Calculated properties

Calculations on GeSnO4 in P21 with PBE0 yield a computed smallest direct gap of 4.770 eV. With r2SCAN, we obtain for L10 NiPt in P4/mmm an average volume per atom of 13.0 A^3/atom. Calculations on Ga2AlAs3 in Imm2 (+0.8% biaxial strain in the (001) plane) with PET-OMat-S (machine-learned potential) yield an average volume per atom of 23.9 A^3/atom. When AsIn (F-43m) is measured, the volume is 27.79 Å³/atom (diffraction). Calculations on ZB AsIn with PBE+D3(BJ)+SOC yield an average volume per atom of 29.1 A^3/atom. With PBEsol, we obtain for MoCo2 in Fd-3m a net magnetization of 0.43 μ_B/atom. With PBE+D3(BJ), we obtain for trigonal Mo4S7Se in #156 (under an applied pressure of 3 GPa) a volumetric strain of -4.633 %. Calculations on trigonal Mg2O3Zn in #164 ((0001) in-plane biaxial strain of -1.2%) with HSE06@PBE yield a computed smallest direct gap of 5.488 eV. Calculations on monoclinic Cr2FeP10Si2 in #14 with PBE yield an a-axis lattice constant of 4.912 angstrom, a cell parameter along the b axis of 13.71 angstrom, a c-axis length of 7.120 angstrom and a conventional unit-cell parameter β of 102.7 degrees. With PBE, we obtain for MgCdTe2 in I-42d an average volume per atom of 35.3 A^3/atom. With PBEsol, we obtain for AgAuCl2 in R-3m a density ρ of 7.770 g/cm^3, an average distance from each atom to its closest neighbor of 2.723 angstrom, an a-axis lattice constant of 3.990 angstrom, a c-axis length of 17.47 angstrom and a mean bond length between the Au site and its 6 nearest neighbours of 2.721 angstrom. With CHGNet 0.3.0 (machine-learned potential), we obtain for monoclinic N4O4SbTa3 in #8 an incompressibility of 175 GPa. With r2SCAN, we obtain for orthorhombic GeO4Si in #65 an average volume per atom of 8.5 A^3/atom. Calculations on rock-salt MgS in Fm-3m (at 2.5 GPa) with PBEsol yield a computed E_gap of 2.72 eV. Calculations on YAl3N4 in Pm (on the lattice of InAl3N4) with GW (G0W0@PBE) yield a computed smallest direct gap of 4.575 eV. With PET-MAD-S 1.6 (machine-learned potential), we obtain for monoclinic BaCu3H2O10V2 in #12 ((010) biaxial strain, ε∥ = +2%, ε⊥ = 0) an E_strained − E_unstrained of 5.529 meV per atom and an average in-plane stress (tensile positive) of 3.562 GPa. Calculations on trigonal AuInSSe in #156 with LDA yield a DOS within ~0.2 eV of EF of 0.158 states/eV per atom and a mean Fermi velocity ⟨vF⟩ of 2.993 10⁵ m/s. Calculations on trigonal CNNb2Ti4 in #164 with LDA yield a computed E_gap of 0.00 eV. With HSE06, we obtain for CdZnS2 in P3m1 (-1.2% biaxial strain in the (0001) plane) a computed E_gap of 2.42 eV. Calculations on ZrHfO4 in P-4m2 (at 9 GPa) with HSE06@PBE yield a computed smallest direct gap of 6.405 eV. With WC, we obtain for rhombohedral CoRu in #166 (remark: not the ground state) a DOS within ~0.2 eV of EF of 1.385 states/eV per atom, a mean Fermi velocity ⟨vF⟩ of 4.041 10⁵ m/s, an electron spin polarization in an energy window around EF of -5.55 % and a highest spin moment of any atom of 0.881 Bohr magnetons. Calculations on trigonal AlCu2InO4 in #164 (fixed Cu2GaAlO4 cell) with HSE06 yield a computed smallest direct gap of 3.495 eV. With PBE, we obtain for rhombohedral Li2NbO6Sb in #148 (-1% [11-20] uniaxial strain) (remark: doubtful) a conduction-band effective mass of 0.70 m_0. With PBE+U, we obtain for orthorhombic HfO15Pb5V4 in #25 a computed lowest unoccupied minus highest occupied band energy on the Brillouin-zone sampling grid (can exceed the band gap, 0 if smaller than 0.1 eV) of 1.72 eV. With LDA, we obtain for monoclinic HfN3Zr2 in #12 a DOS within ~0.4 eV of EF of 0.320 states/eV per atom. Calculations on Hf4Ti3N7 in R-3m (+3% uniaxial strain along [0001]) with r2SCAN yield an a-axis lattice constant of 3.104 angstrom, a c-axis length of 54.77 angstrom, a density ρ of 10.42 g/cm^3, an average distance from each atom to its closest neighbor of 2.204 angstrom, a minimum first-shell distance around Hf of 2.230 angstrom and a maximum first-shell bond length around hafnium of 2.263 angstrom. With PBEsol, we obtain for monoclinic Al3GaN4 in #6 (Pm ordering, 42% unlike pairs) an average volume per atom of 10.7 A^3/atom. In the lab, Mg0.5Zn0.5O (alloy) shows a band gap of 4.5 eV (film). With PBE, we obtain for orthorhombic MgO2Zn in #31 (-2% [010] uniaxial strain) a computed E_gap of 1.83 eV. Calculations on cubic C4VZr3 in #221 with PET-OMat-S (machine-learned potential) yield a shear modulus (VRH average) of 161.7 GPa, a Hill-averaged Young's modulus of 391.5 GPa, a C11 of 468.4 GPa, a C12 of 104.2 GPa, a C44 of 149.3 GPa and a polycrystalline Poisson's ratio ν (Hill average) of 0.211. Calculations on a 2D sheet of Bi2SeTe2 (in-plane εxx = εyy = +0.8%) with LDA yield an E_strained − E_unstrained of 0.728 meV per atom and a mean in-plane 2D stress (positive = tensile) of 0.633 N/m. With CHGNet 0.3.0+D3(BJ) (machine-learned potential), we obtain for rhombohedral AlN2Sc in #166 ((0001) biaxial strain, ε∥ = +2%, ε⊥ = 0) an E_strained − E_unstrained of 9.816 meV per atom and an average in-plane stress (tensile positive) of 7.878 GPa. With r2SCAN+rVV10, we obtain for rhombohedral SSeSn2 in #166 a formation energy from the elements of -0.46 eV per atom. Calculations on trigonal Cd2HgTe4Zn in #156 (P3m1 ordering, 10% unlike pairs) with LAK (remark: doubtful: it includes the strain energy of another functional's geometry) yield a formation energy from the elements of -0.43 eV per atom.